We ran r2SCAN+rVV10 on α-PbO2 and found that its mean atomic volume is 14 A^3/atom. Experimentally, it has a volume of 13.49 Å³/atom (diffraction).